Compound & Space group & Case & Theory & Remark & Result & observed \\
\hline
hexagonal Ba1 Ge3 O4 & P-62c, hexagonal & at the lattice parameters of BaSn3O4 & WC & - & hole mass (harmonic mean over directions) 0.998 m_e & - \\
V5MoC4 & P4/m & - & AM05 & doubtful: it includes the strain energy of another functional's geometry & energy of formation -0.34 eV per atom & - \\
Zr3NbIn2C2 & P3m1 & - & r²SCAN & - & density 7.277 g/cm³; mean distance to the nearest neighbour 2.480 Å; lattice constant a 3.315 Å; lattice constant c 14.87 Å; mean distance from the Nb site to its 3 nearest neighbours 2.226 Å & - \\
cubic barium magnesium lead oxide (Ba6MgPbO2) & Fm-3m, cubic & +2% (001) biaxial strain & LDA & - & volume 31.8 Å³ per atom & - \\
Ru2AgNiAl4 & P4mm & - & PET-OMat-S (machine-learned potential) & - & elastic constant C44 82.23 GPa; Poisson's ratio (Hill average) 0.299; longitudinal speed of sound in a polycrystal 5.663 km/s; transverse speed of sound in a polycrystal 3.031 km/s; elastic Debye temperature 418.5 K & - \\
simple cubic Sn & - & - & PBEsol & - & density of states within about 0.2 eV of the Fermi level 0.566 states/eV per atom; mean Fermi velocity 13.45 10⁵ m/s & - \\
cubic intermetallic PdIn & Pm-3m, cubic & - & optB86b-vdW & - & density of states within about 0.2 eV of the Fermi level 0.375 states/eV per atom; mean Fermi velocity 9.399 10⁵ m/s & - \\
tetragonal rubidium vanadium bromide (Rb2VBr5) & I4mm, tetragonal & uniaxial ε_[001] = -2.4%, ε_⊥ = 0 & r²SCAN & - & spin polarisation near the Fermi level 100 %; largest spin moment on one atom 1.967 μB; energy relative to the unstrained cell 1.183 meV/atom; uniaxial stress, positive in tension -0.400 GPa & - \\
orthorhombic intermetallic HfPd & Pmma, orthorhombic & - & CHGNet 0.3.0 (machine-learned potential) & - & volume 18.3 Å³ per atom & - \\
SrCoGaO6 & P-31c & - & PBEsol & - & volume 12.8 Å³ per atom & - \\
trigonal strontium lead arsenide (SrPb2As2) & P-3m1, trigonal & - & EV93 & - & mean electron mass 0.30 electron masses & - \\
Sn3Te4 & C2/m & - & LDA & doubtful: it includes the strain energy of another functional's geometry & energy of formation -0.24 eV per atom & - \\
tetragonal intermetallic Ag3In & I4/mmm, tetragonal & uniaxial strain ε = -1.6% along [001] & BLYP & - & volume 20.6 Å³ per atom & unstrained Ag3In (Pm-3m): volume = 17.79 Å³/atom (diffraction) \\
hexagonal aluminum boride (AlB2) & P6/mmm, hexagonal & uniaxial strain ε = +1% along [1-100] & r2SCAN+D3(BJ)-ATM & - & volume 8.4 Å³ per atom & - \\
hexagonal silver aluminum oxide (AgAlO2) & P63/mmc, hexagonal & +2.4% (11-20) biaxial strain & HSE06 & - & volume 11.4 Å³ per atom & unstrained AgAlO2 (P63/mmc): volume = 11.09 Å³/atom (diffraction) \\
Fe2Pt5Ni3 & C2/m & - & EAM (force field) & - & shear modulus (Hill average) 49.34 GPa; Young's modulus (Hill average) 137.4 GPa; Poisson's ratio (Hill average) 0.392; longitudinal speed of sound in a polycrystal 4.101 km/s; transverse speed of sound in a polycrystal 1.728 km/s; elastic Debye temperature 249.4 K & - \\
orthorhombic intermetallic Fe2CoNi2Ir7 & Cmm2, orthorhombic & - & r²SCAN & - & density of states within about 0.4 eV of the Fermi level 1.025 states/eV per atom; spin polarisation near the Fermi level -4.55 %; largest spin moment on one atom 3.005 μB & - \\
rhombohedral Ba1 F6 Si1 & R-3, rhombohedral & - & RPA@r2SCAN & - & energy of formation -3.74 eV per atom & Ba1 F6 Si1 (R-3m): formation enthalpy = -2952 kJ/mol \\
orthorhombic intermetallic FeAl & Pnma, orthorhombic & - & PBEsol & - & energy of formation -0.26 eV per atom & FeAl (B2, Pm-3m): formation enthalpy = -50 kJ/mol \\
orthorhombic chromium nickel silicide (CrNiSi) & Pnma, orthorhombic & up-up-down-down spin configuration & PBEsol & - & net moment 0.00 μB per atom & - \\
orthorhombic ordered Si0.75Ge0.25C & Amm2, orthorhombic & - & r2SCAN0 & - & volume 11.0 Å³ per atom & - \\
orthorhombic intermetallic Ba4Ni & Fdd2, orthorhombic & +1% (001) biaxial strain & PBEsol & - & volume 48.5 Å³ per atom & - \\
rhombohedral As1 O6 Sc1 Ti2 & R3, rhombohedral & - & PBEsol & - & volume 11.4 Å³ per atom & - \\
La3Y3P2As4 & C2 & +3% uniaxial strain along [010], other dimensions held & r²SCAN & - & mean distance to the nearest neighbour 2.963 Å; shortest distance from As to its first shell of neighbours 2.929 Å; longest distance from As to its first shell of neighbours 3.107 Å & - \\